{"compound": "AgAlSnS4", "space_group": "C2, #5", "system": "in the AgAlGeS4 lattice", "method": "HSEsol", "calculated E_g [eV]": 2.0}
{"compound": "Ti2MnFeIr2Al2", "space_group": "P-4m2, #115", "method": "r²SCAN+rVV10", "remark": "doubtful", "E_f [eV/atom]": -0.7}
{"compound": "C12H8AgN5O3", "space_group": "C2, #5", "method": "r²SCAN+D3(BJ)", "cell volume per atom [Å^3/atom]": 11, "lab value": "volume 11.46 Å³/atom (293 K, diffraction)"}
{"compound": "LaMnIn5", "space_group": "P4/mmm, #123", "system": "(100) biaxial strain, ε = +0.5%", "method": "PET-OMat-S (machine-learned potential)", "cell volume per atom [Å^3/atom]": 26}
{"compound": "Mg2RuH6", "space_group": "Fm-3m", "method": "B1WC", "calculated E_g [eV]": 4.4}
{"compound": "CoNi5", "space_group": "P-62m, #189", "method": "MS-B86bl", "remark": "doubtful: it includes the strain energy of another functional's geometry", "E_f [eV/atom]": 0.0}
{"compound": "Ga3B5N5As3", "space_group": "P3m1, #156", "method": "r²SCAN+rVV10", "mass per unit volume [g cm⁻³]": 4.963, "mean NN distance [Å]": 1.915, "lattice parameter a [Å]": 2.828, "length of lattice vector c [Å]": 26.96, "mean first-shell distance at the Ga site [Å]": 2.480}
{"compound": "KIn2TiCl6", "space_group": "R3, #146", "system": "uniaxial strain ε = -1% along [1-100]", "method": "r2SCAN meta-GGA", "net magnetic moment μ [Bohr magnetons per atom]": 0.1}
{"compound": "BaCu2Se2", "space_group": "Pnma, #62", "method": "DFT (PBEsol)", "cell volume per atom [Å^3/atom]": 21, "lab value": "volume 21.78 Å³/atom (diffraction)"}
{"compound": "Ni3Co", "space_group": "P63/mmc", "method": "r2SCAN meta-GGA", "DOS within ~0.2 eV of E_F [states/eV per atom]": 1.269, "spin polarisation near the Fermi level [%]": -78.78, "maximum spin magnetic moment on a single atom [μB]": 2.073, "m_L (most magnetic element) [μB]": 0.061, "lab value": "Ni3Co (alloy, Fm-3m): ordered moment 1.9 μB (for Co, neutron diffuse scattering)"}
{"compound": "Pt2Pb3", "space_group": "P-3m1", "method": "DFT (PBEsol)", "incompressibility [GPa]": 82}
{"compound": "Al5As3Se3", "space_group": "Pmm2", "system": "at 2 GPa", "method": "DFT (PBEsol)", "remark": "doubtful", "average electron effective mass [m_e]": 0.30}
{"compound": "copper zinc silicon selenide", "space_group": "Pmn2_1, #31", "method": "HSE06 hybrid DFT", "calculated E_g [eV]": 1.7, "lab value": "band gap 2.2 eV (wurtz-stannite, 300 K, indirect)"}
{"compound": "Na2ScH5", "space_group": "P4/mmm, #123", "method": "DFT (PBEsol)", "directionally averaged hole effective mass (harmonic mean) [m_e]": 0.817}
{"compound": "W2Ru3Ni", "space_group": "Cm, #8", "system": "(100) biaxial strain, ε = +2.4%", "method": "HSE06 hybrid DFT", "cell volume per atom [Å^3/atom]": 14}
{"compound": "niobium monoarsenide", "space_group": "I4_1md, #109", "system": "-2.25% uniaxial deformation along [110], cell otherwise fixed", "method": "BEEF-vdW", "strain energy [meV/atom]": 11.17, "uniaxial stress (tension positive) [GPa]": -8.947}
{"compound": "Al6NAs5", "space_group": "R3, #146", "method": "HSE06 hybrid DFT", "E_f [eV/atom]": -0.6}
{"compound": "TaNb2WSe8", "space_group": "Imm2, #44", "method": "r²SCAN-L", "calculated E_g [eV]": 0.0}
{"compound": "CrP2", "space_group": "P-6m2", "method": "vdW-DF3-opt1", "c44 [GPa]": 95.14, "Poisson's ratio from the Hill-averaged bulk and shear moduli": 0.269, "longitudinal sound velocity v_l (polycrystalline) [km/s]": 7.470, "speed of sound (shear waves, polycrystal) [km/s]": 4.199, "Θ_D (elastic) [K]": 574.1}
{"compound": "TiWAl6", "space_group": "C2/m", "system": "-0.5% uniaxial strain along [100]", "method": "MACE-MPA-0 (machine-learned potential)", "strain energy [meV/atom]": 0.311, "uniaxial stress (tension positive) [GPa]": -1.330}
{"compound": "Mg2YBiO6", "space_group": "R3, #146", "method": "DFT-LDA", "cell volume per atom [Å^3/atom]": 12}
{"compound": "fcc copper", "method": "optB88-vdW", "incompressibility [GPa]": 160, "lab value": "bulk modulus 140 GPa (293 K, soft)"}
{"compound": "rocksalt magnesium monoxide", "method": "DFT-LDA", "Poisson's ratio from the Hill-averaged bulk and shear moduli": 0.188, "longitudinal sound velocity v_l (polycrystalline) [km/s]": 9.769, "speed of sound (shear waves, polycrystal) [km/s]": 6.053, "Θ_D (elastic) [K]": 954.4, "lab value": "Poisson's ratio 0.18 (cubic), longitudinal speed of sound 9.707 km/s (rock salt, 300 K, Hill average of single-crystal elastic constants, ultrasonic pulse), transverse speed of sound 6.01 km/s (periclase, 298 K, isotropic average from elastic moduli), Debye temperature 946 K (limit as T approaches 0 K)"}
{"compound": "Na2In2S3Te", "space_group": "C2, #5", "method": "DFT (PBEsol)", "incompressibility [GPa]": 25}